Computed values

Within GGA-PBE, a Sb substitutional on Te in K2MnTe2 (Ibam) (25% Sb) is found to have a net spin moment of the cell of 9 μB and a largest spin moment on one atom of 3.916 μB. HfWN2 (P-6) was studied in r²SCAN, where its density of states within about 0.4 eV of the Fermi level equals 0.150 states/eV per atom. A neutral Mg vacancy defect in half-Heusler MgPtSb (24-atom cell, from the pure elements) was studied in PET-MAD-S 1.6 (machine-learned potential), where its formation energy equals 2.6 eV. The (100) surface of Ti3MoSi2C6 (C2) (9.7 Å film) was studied in r2SCAN+D3(BJ), where its work function equals 3.9 eV. Within PBE+D3(BJ), Bi2Sb2TeSe5 (Pm) is found to have a mean distance from Te to its 3 nearest neighbours of 2.978 Å and a mean distance from Se to its 3 nearest neighbours of 2.911 Å. Within LDA, InBAlAs3(100) (Imm2) (9.6 Å film) (remark: doubtful: it includes the strain energy of another functional's geometry) is found to have a surface energy of 0.7 J/m2. Sb4Se3S3 (Cm) was studied in PBE+D3(BJ) (remark: doubtful: the gap is so narrow that the bands may be crossed or inverted), where its calculated band gap equals 0.0 eV. Experiment gives Sb4Se3S3 (alloy, Pnma) a band gap of 1.33 eV (nanostructure, optical absorption). A Ru substitutional on Ni in LiNiGa2 (Fm-3m) (1 in 8) was studied in PET-OMat-S (machine-learned potential), where its substitution energy equals 0.2 eV. In2AlSb3(11-20) (P3m1) (4.5 Å film) was studied in r²SCAN, where its electron affinity equals 3.7 eV. Cu3Al4 (C2/m) was studied in GGA-PBE, where its volume equals 14 Å³/atom. ZrMoN2 (P-6m2) was studied in GGA-PBEsol, where its elastic Debye temperature equals 697.8 K. Within r²SCAN, an Y substitutional on La (site 2 of 2) in C-type La2O3 (1 in 16) is found to have a substitution energy of -0.3 eV. SrZrO2 (R3m) was studied in MACE-MPA-0 (machine-learned potential), where its formation energy equals -2.6 eV/atom. 4H-Ag (P63/mmc) was studied in r²SCAN, where its density of states within about 0.2 eV of the Fermi level equals 0.266 states/eV per atom and its mean Fermi velocity equals 14.32 10⁵ m/s. Co substituting for In in ScInN2 (P4/mmm) (1 in 8) was studied in GGA-PBEsol, where its calculated widest gap near the Fermi level equals 0.536 eV and its calculated gap between filled and empty levels equals 0.536 eV. Within LDA, a Hg substitutional on Sb in SbVS4 (P-6m2) (1 in 4) is found to have a density of states within about 0.4 eV of the Fermi level of 0.674 states/eV per atom, a spin polarisation near the Fermi level of -0.87 % and a largest spin moment on one atom of 0.045 μB. Within GGA-PBEsol, HfSiSe (P4/nmm) (under -1% of biaxial strain in the (001) plane) is found to have a lattice constant a of 3.552 Å and a lattice constant c of 8.348 Å. In the lab, unstrained HfSiSe (P4/nmm) shows a = 3.63, c = 8.32 Å (diffraction). A neutral Al vacancy (next to 1 As and 3 Sb) in Al2AsSb (R3m) (28-atom cell) was studied in GGA-PBEsol (remark: doubtful), where its net spin moment of the cell equals 0.103 μB and its largest spin moment on one atom equals 0.008 μB. Within PBE+D3(BJ), NaBiCl4 (C2/m) is found to have a calculated band gap of 2.7 eV. Within r²SCAN, a neutral Se vacancy defect in a sheet of ZrSnS2Se2 (36-atom cell) is found to have a work function of 5.6 eV. Within GGA-PBE, C substituting for N in W2AlN (P63/mmc) (1 in 8) is found to have a lattice constant a of 2.844 Å, a lattice constant c of 14.84 Å, a mean distance from the doped site to its 6 nearest neighbours of 2.171 Å and a change in volume per atom of 0.214 %. Within revTPSS, a Sb substitutional on Nb in Nb2CN (P-6m2) (12.5% Sb) (remark: doubtful) is found to have a density of states within about 0.4 eV of the Fermi level of 0.464 states/eV per atom. A neutral Ge interstitial in Si4C3Ge (Amm2) (48-atom cell, from the pure elements) was studied in r²SCAN, where its formation energy equals 4.9 eV. Within PET-OMat-S+D3(BJ) (machine-learned potential), InGaN2 (Pmc21) is found to have a volume of 13 Å³/atom. Within PET-OMAD-S+D3(BJ) (machine-learned potential), a sheet of ZrSSe (P3m1) (3 layers) is found to have a cleavage energy of 0.8 J/m2. WGeSi(100) (C2/m) (12.0 Å film) was studied in r²SCAN (remark: doubtful: it includes the strain energy of another functional's geometry), where its surface energy equals 2.1 J/m2. A15 Zr3Sn was studied in GGA-PBEsol, where its density of states within about 0.4 eV of the Fermi level equals 1.260 states/eV per atom. A neutral Sn vacancy defect (site 1 of 4) in Pb2Sn4S3Se3 (Pm) (24-atom cell, from the pure elements) was studied in RPBE (remark: doubtful: it includes the strain energy of another functional's geometry), where its formation energy equals 1.0 eV. A sheet of Hf3SeS5 was studied in GGA-PBE (remark: doubtful: it includes the strain energy of another functional's geometry), where its formation energy equals -1.5 eV/atom. Within GGA-PBEsol, tetragonal GeO2(101) (4.8 Å film) (remark: doubtful: it includes the strain energy of another functional's geometry) is found to have a surface energy of 1.1 J/m2. Cu3Au-type PdCu3 was studied in MACE-MPA-0 (machine-learned potential), where its formation energy equals -0.1 eV/atom. A sheet of InTe (P63/mmc) (3 layers) was studied in r2SCAN+rVV10, where its calculated smallest direct gap equals 1.233 eV. Measurements on InTe (P63/mmc) find a band gap of 2.1 eV (film, 1 layer, scanning tunnelling spectroscopy).